DFT results

Compound, Space group, System, Functional, Remark, Result, measured
Gd3Ni7BP, "P63/mmc, #194", -, PBE+U, -, lattice parameter a 5.176 angstrom; c-axis lattice parameter 14.77 angstrom, -
Cd4Zn2S3Se3, "P-3m1, #164", -, PBE, -, V/N 20.8 Å^3/atom, -
ordered CuIn0.25Ga0.75O2, "P-3m1, #164", -1.5% biaxial strain in the (0001) plane, PBE, -, ε_zz (z normal to the (0001) plane) 0.692 %, -
Cr3Mn5O12, R-3, -, PBE+U, -, magnetization M 1.45 μB per atom, -
bismuth vanadate, "P4/nbm, #125", +0.8% uniaxial strain along [100], B3LYP, -, theoretical E_gap 2.64 eV, -
BAlP2, "R3m, #160", -, PBEsol, without LO-TO splitting, highest-frequency Γ mode without LO–TO splitting 706 cm-1, -
Na2CaOF2, "P4/mmm, #123", +1% uniaxial strain along [001], revPBE+D3(BJ), -, theoretical E_gap 2.47 eV, -
Al2NP, "P3m1, #156", at 20 GPa, PBE, without LO-TO splitting, highest-frequency Γ mode without LO–TO splitting 799 cm-1, -
In2Ga3AlN6, Cm, +0.75% biaxial strain in the (100) plane, GFN1-xTB (tight binding), -, V/N 14.3 Å^3/atom, -
4H-silicon carbide, -, -, PBEsol, -, lattice parameter a 3.078 angstrom; c-axis lattice parameter 10.08 angstrom; crystal density 3.221 g cm⁻³; average distance from each atom to its closest neighbor 1.885 angstrom; shortest center-to-vertex distance in the C coordination polyhedron 1.883 angstrom; maximum first-shell bond length around carbon 1.895 angstrom, "a = 3.081, c = 10.085 Å (4H), density = 3.2 g/cm³ (4-layer polytype, ceramic, sintered, mixed 4H/6H, powder with 1.69 wt% O)"
vacancy-ordered double perovskite cesium hexachlorostannate, -, +1.6% uniaxial strain along [001], LDA, -, V/N 28.1 Å^3/atom, unstrained Cs2SnCl6 (Fm-3m): volume = 30.97 Å³/atom (diffraction)
SbAuNiSn, "P3m1, #156", -, PET-OMat-S (machine-learned potential), -, bulk modulus K 91 GPa, -
GeSb2Se4, -, "sheet, +2% uniaxial strain in its plane, at right angles to a shortest lattice vector", rev-vdW-DF2, doubtful, work function 5.11 eV, -
cesium strontium fluoride, "Pm-3m, #221", -, PET-MAD-S 1.6 (machine-learned potential), -, V/N 21.6 Å^3/atom, -
La2IrIn8, "P4/mmm, #123", +3.6% biaxial strain in the (001) plane, PBEsol, -, V/N 25.3 Å^3/atom, "unstrained La2IrIn8 (P4/mmm): volume = 24.79 Å³/atom (293 K, diffraction)"
PtZn2, "Fm-3m, #225", -, PBEsol, -, bulk modulus K 123 GPa, -
θ-Al2Cu, -, -, PET-OMat-S (machine-learned potential), -, V/N 14.9 Å^3/atom, volume = 14.96 Å³/atom (diffraction)
LaCr6Sn5, R-3m, -, PBE, -, V/N 18.2 Å^3/atom, -
wurtzite InN, P63mc, +1% biaxial strain in the (11-20) plane, PBEsol, -, V/N 15.7 Å^3/atom, unstrained InN (P63mc): volume = 15.39 Å³/atom (diffraction)
HfTaSSe3, -, sheet, r2SCAN, -, "near-Fermi-level density of states (DOS, window half-width ≈ 0.2 eV) 0.344 states/eV per atom", -
Hf4C3N, "R-3m, #166", -, PBE, -, "near-Fermi-level density of states (DOS, window half-width ≈ 0.2 eV) 0.146 states/eV per atom", -
CdSnO3, R32, -, HSE06, -, theoretical lowest direct bandgap 2.169 eV, CdSnO3 (Pnma): band gap = 3.0 eV (powder)
ZrCr2MoN4, "P3m1, #156", -, r2SCAN, not the ground state, crystal density 7.072 g cm⁻³; average distance from each atom to its closest neighbor 2.138 angstrom; lattice parameter a 2.958 angstrom; c-axis lattice parameter 10.76 angstrom; average distance from the Cr site to its 6 nearest neighbors 2.104 angstrom, -
gallium telluride, -, sheet, HSE06@PBE, -, electron affinity χ 3.64 eV, -
ordered In0.5Ga0.5S, "R3m, #160", -, PBEsol+D3, -, E_form -0.65 eV per atom, -
CdHgZnS3, "P3m1, #156", -, Stillinger-Weber (force field), -, lowest ω_opt(Γ) (< 0 if imaginary) 62.81 cm-1, -
TaWS2Se2, "P-6m2, #187", "+3% biaxial strain in the (0001) plane, other dimensions held", PBE+D3(BJ), -, "near-Fermi-level density of states (DOS, window half-width ≈ 0.2 eV) 0.455 states/eV per atom; strain energy 25.48 meV/atom; direction-averaged in-plane stress σ_ip (positive for tension) 6.672 GPa", -
Hf3Ni2Si3, "Cmcm, #63", +3.6% biaxial strain in the (100) plane, PBEsol, -, lattice parameter a 3.697 angstrom; lattice constant b 10.08 angstrom; c-axis lattice parameter 13.27 angstrom; crystal density 9.895 g cm⁻³; average distance from each atom to its closest neighbor 2.459 angstrom; shortest center-to-vertex distance in the Hf coordination polyhedron 2.706 angstrom, "Hf3Ni2Si3 (Cmcm): a = 3.831, b = 9.862, c = 13.003 Å (diffraction, on the paper's own axes); unstrained Hf3Ni2Si3 (orthorhombic, Cmcm): density = 9.97 g/cm³ (X-ray density, X-ray diffraction)"
B2SbN, "P-4m2, #115", -, PBEsol, -, crystal density 5.534 g cm⁻³; average distance from each atom to its closest neighbor 1.862 angstrom; lattice parameter a 2.711 angstrom; c-axis lattice parameter 6.425 angstrom; average distance from the N site to its 4 nearest neighbors 1.579 angstrom, -
ordered CdS0.125Se0.875, "Pm, #6", +3% shear strain between [100] and [010], Stillinger-Weber (force field), -, strain energy 2.410 meV/atom; shearing stress 0.943 GPa, -
NaAu2, Fd-3m, -, PBEsol, doubtful, average distance from each atom to its closest neighbor 2.915 angstrom; lattice parameter a 7.797 angstrom; average distance from the Au site to its 6 nearest neighbors 2.757 angstrom, a = 7.81 Å (Cu2Mg type (C15))
ordered Ta0.75Nb0.25S2, -, "sheet, +3% biaxial strain in its plane", PBEsol, -, lowest ω_opt(Γ) (< 0 if imaginary) 86.21 cm-1, -